DFT results

Zn5MgSe6 in P3m1, #156; HSE06@PBE; computed Eg^dir 2.638 eV
Hf2Se3S, sheet; DFT (r2SCAN); computed Eg^dir 0.876 eV
2H-PbI2 in P-3m1, #164, (0001) in-plane biaxial strain of -2.25%; PBE0; computed Eg^dir 3.532 eV; vs observed: unstrained PbI2 (P-3m1): band gap = 2.6 eV (300 K)
CdZnSSe in P3m1; GLLB-SC; computed Eg^dir 2.135 eV; vs observed: Cd0.5Zn0.5S0.5Se0.5 (wurtzite, P63mc): band gap = 2.43 eV (film, 300 K, optical transmission)
Ge3Si in P-6m2, #187; DFT-PBEsol (remark: doubtful: the gap is so narrow that the bands may be crossed or inverted); computed Eg^dir 0.244 eV
SnGeSb4Te8, free-standing 2D crystal; hybrid DFT (HSE06); computed Eg^dir 1.097 eV
Al2Ga3BN6 in Cm, #8; DFT (LDA); computed Eg^dir 3.185 eV
InAl3P4 in P-43m, #215, ε_[001] = +1%, uniaxial; B3LYP; computed Eg^dir 3.006 eV
tetragonal TiSrO3 in I4/mcm, #140; PBEsol+U; computed Eg^dir 2.164 eV; vs observed: band gap = 3.26 eV (perovskite, single crystal, 3 K, optical absorption)
GeSiO4 in P21/c, #14, under uniaxial strain of +2% in the [001] direction, other dimensions fixed; DFT-PBE; computed Eg^dir 2.416 eV
r-BN in R3m; GW (G0W0 from PBE); computed Eg^dir 6.397 eV; vs observed: BN (hexagonal (h-BN), P63/mmc): smallest direct gap = 6.4 eV (film, 300 K, photocurrent spectroscopy)
ZnMgO2 in P4mm, #99; HSE06@PBE; computed Eg^dir 4.607 eV; vs observed: ZnMgO2 (alloy, P63mc): band gap = 4.5 eV (film)
CaBaZr2O6 in Amm2; DFT-PBE; computed Eg^dir 3.599 eV
AlIn3Cu4O8 in C2/m, #12; hybrid DFT (HSE06); computed Eg^dir 2.183 eV
Y2SiWO8 in I-4, #82; HSE06@PBE; computed Eg^dir 4.881 eV
zinc-blende AlN; hybrid DFT (HSE06); computed Eg^dir 5.497 eV; vs observed: AlN (F-43m): smallest direct gap = 5.93 eV (film, spectroscopic ellipsometry)